Simulation summary

a Pourbaix diagram (r²SCAN, with tabulated energies of ions and oxides) run on TiGeSb (P4/nmm), pH: 14 finished: Gibbs free energy relative to the stable Pourbaix phases at 0 V and pH 14 = 1.29 eV/atom, dissolved plus gaseous atom fraction on an O- and H-free basis (pH = 14, E = 0 V) = 33 %, volume of O-bearing solid corrosion products normalized to the volume of material consumed (pH 14, 0 V) = 0.6